formula & symmetry & system & measured & functional & remark & result \\
\hline
Fe$_{4}$PtPd$_{2}$Ni$_{3}$ & P4mm & - & - & PBEsol+DMFT & - & computed band gap E$_{g}$ 0.00 eV \\
ordered Si$_{0.5}$Sn$_{0.5}$ & P3m1 & -1.5% biaxial strain in the (0001) plane & - & DFT (r2SCAN) & - & directionally averaged hole effective mass (harmonic mean) 0.142 m_0; E$_{strain}$ 6.067 meV atom⁻¹; direction-averaged in-plane stress σ$_{ip}$ (positive for tension) -2.430 GPa \\
ordered Mg$_{0.8}$Zn$_{0.2}$Se$_{0.2}$Te$_{0.8}$ & Cm & - & - & SevenNet-l3i5+D3(BJ) (machine-learned potential) & - & average volume per atom 30.5 Å³ per atom \\
delafossite copper scandium oxide & R$\bar{3}$m & - & - & hybrid DFT (HSE06) & - & average electron effective mass 0.67 m_0 \\
HfSn$_{3}$S$_{7}$Se & R3m & -2.4% biaxial strain in the (0001) plane, other dimensions held & - & M06-2X & - & computed band gap E$_{g}$ 3.89 eV \\
InAl3P3Sb & Pmm2 & - & - & DFT (r2SCAN) & doubtful & directionally averaged hole effective mass (harmonic mean) 0.288 m_0 \\
Ta$_{2}$VWN$_{4}$ & P3m1 & - & - & DFT-LDA & - & electronic DOS in a window of about ±0.2 eV centered on the Fermi energy 0.259 states/eV per atom \\
LaFeO3 & Pm-3m & - & LaFeO3 (Pnma): ordered moment 4.6 μB (for Fe) & DFT-LDA & - & electronic DOS in a window of about ±0.2 eV centered on the Fermi energy 0.522 states/eV per atom; spin polarization near the Fermi level -67.85 %; maximum spin magnetic moment on a single atom 2.265 μB \\
CaIn2BaCl6 & R3 & - & - & DFT (r2SCAN) & - & computed direct gap E$_{g}$,dir 4.062 eV \\
TiRh$_{4}$ZnCdAl & P4mm & +1% uniaxial strain along [001] & - & DFT (PBEsol) & - & average volume per atom 14.2 Å³ per atom \\
VSSe & Cm & no spin & - & rev-vdW-DF2 & - & electronic DOS in a window of about ±0.4 eV centered on the Fermi energy 0.756 states/eV per atom; total energy referenced to the ferromagnetically initialised calculation 11.40 meV per V atom \\
C6H5BrN2 & P-1 & - & - & HSE06+D3 & - & computed band gap E$_{g}$ 3.02 eV \\
UPSe & P4/nmm & +0.8% uniaxial strain along [001] & unstrained UPSe (I4/mmm): saturation moment per atom 0.3433 μB (5 K, spontaneous moment from easy-axis magnetisation) & hybrid DFT (HSE06) & - & magnetization M 0.73 μB per atom \\
TaMnAl$_{2}$ & P4/mmm & on the lattice of VMnAl2 & - & DFT (PBEsol) & - & average nearest-neighbor distance ⟨d$_{NN}$⟩ 2.550 Å; Ta-site bond length averaged over the 12 nearest neighbours 2.767 Å \\
Zr3TiC2Ge2 & P3m1 & - & - & DFT (r2SCAN) & - & compression modulus 153 GPa \\
ordered Hf$_{0.5}$Zr$_{0.5}$B & P4/mmm & on the lattice of HfZrC2 & - & vdW-DF-C09 & - & electronic DOS in a window of about ±0.2 eV centered on the Fermi energy 0.501 states/eV per atom; ⟨v$_{F}$⟩ 7.072 10⁵ m/s \\
WRh$_{3}$ & I4/mmm & - & - & PET-MAD-S 1.6 (machine-learned potential) & - & formation enthalpy -0.22 eV atom⁻¹ \\
Sr$_{3}$AsClBr$_{2}$ & P4/mmm & -0.5% biaxial strain in the (001) plane & - & LC-ωPBE & - & computed direct gap E$_{g}$,dir 7.086 eV \\
RuPd4NiSi3 & Amm2 & - & - & N12 & - & electronic DOS in a window of about ±0.2 eV centered on the Fermi energy 0.485 states/eV per atom \\
Ba$_{3}$Ag$_{3}$Cd$_{2}$InGe$_{6}$ & F222 & +3.38% shear strain between [010] and [100] & - & DFT (r2SCAN) & - & electronic DOS in a window of about ±0.4 eV centered on the Fermi energy 0.248 states/eV per atom; E$_{strain}$ 3.590 meV atom⁻¹; shearing stress (τ) 1.403 GPa \\
AgCoI4 & C2 & - & - & DFT (r2SCAN) & doubtful: it includes the strain energy of another functional's geometry & formation enthalpy -0.36 eV atom⁻¹ \\
MnAu$_{3}$ & Pm$\bar{3}$m & - & - & SevenNet-l3i5 (machine-learned potential) & not the ground state & v$_{L}$ (polycrystal) 3.163 km s⁻¹; polycrystalline transverse sound velocity 1.184 km s⁻¹; elastic Debye temperature θ$_{D}$ 156.1 K \\
ScPtAu$_{7}$ & Imm2 & - & - & SevenNet-0 (machine-learned potential) & - & average volume per atom 17.9 Å³ per atom \\
AgGaS$_{2}$ (silver gallium sulfide) & R$\bar{3}$m & +1.5% shear strain between [11-20] and [1-100] & unstrained AgGaS2 (I-42d): band gap 2.64 eV (300 K, direct, absorption) & DFT (r2SCAN) & - & computed direct gap E$_{g}$,dir 1.668 eV \\